DFT results

Mg₃BO₅H₂F in Pm / r2SCAN+rVV10 / density: 2.86 g cm⁻³ / E_compound − E_competing phases: -2 meV atom⁻¹ / cohesive energy: 5.26 eV/atom
Ni₂MgSi₂(001) in Cmcm, non-spin-polarized / r2SCAN / γ_surf: 1.09 J/m2
Ir3Sn7 in Im-3m / r2SCAN / G: 73 GPa / Young's modulus of elasticity: 185 GPa
IrFe₇ in Im3̄m, temperature: 1600 / PET-OMat, by classical dynamics at 300 K / linear thermal expansion coefficient at 300 K from molecular dynamics with a universal interatomic potential: 11.7 10⁻⁶/K
ZnTi₃C₂ in P6₃/mmc / PBEsol / density: 5.25 g cm⁻³ / E_compound − E_competing phases: 30 meV atom⁻¹ / DOS(E_F): 0.41 per eV per atom
BaCd2O3 in Pmmn / HSE06 / calculated energy gap: 1.75 eV
NiPd7 in Fm-3m / r2SCAN / density: 11.48 g cm⁻³
Fe₈O₉ in P1̄ / r2SCAN+U / stabilisation energy of the lowest-energy order found (collinear or non-collinear) with respect to the candidate's own magnetic order: 0.0 meV per magnetic atom / energy gain of noncollinear order at fixed geometry: 0.0 meV per magnetic atom / noncollinear (NCL) energy gain ΔE vs. the lowest collinear (CL) state: 0.0 meV per magnetic atom / noncoplanar stabilization energy relative to the most stable coplanar or collinear spin configuration: 0.0 meV per magnetic atom / energy of the FM state above the lowest magnetic order (collinear or noncollinear): 49 meV per magnetic atom / net magnetization μ₀M with unconstrained spin directions: 0.00 T
Si2BP in I-42d, (211) surface / r2SCAN (remark: may be polar) / γ_surf: 1.80 J/m2
ThHo₂(130) in Immm / r2SCAN / E_vac − E_F: 3.07 eV
SnGeS₄ in I4̄ / HSE06 / calculated direct gap E_g^dir: 3.23 eV
AlAgTe₂ in I4̄2d / r2SCAN / volume per atom: 30.7 Å³/atom; vs measured: volume = 29.31 Å³/atom (diffraction)
Nb₃AlO₉ in C2/c / HSE06 / calculated energy gap: 4.97 eV
Co₂NiS₄ in C2/m / PBEsol+DMFT at 600 K with a fixed double counting / share of the density of states projected onto magnetic ions at the poorer gap edge in dynamical mean-field theory (0 if there is no gap or a wide band sets it): 0.00 %
NiSbAs in Pmn2₁ / r2SCAN / density: 7.60 g cm⁻³ / E_compound − E_competing phases: 11 meV atom⁻¹ / cohesive energy: 3.58 eV/atom / DOS(E_F): 0.43 per eV per atom
epsilon-Cu₃Sb in Pmmn / r2SCAN / calculated energy gap: 0.00 eV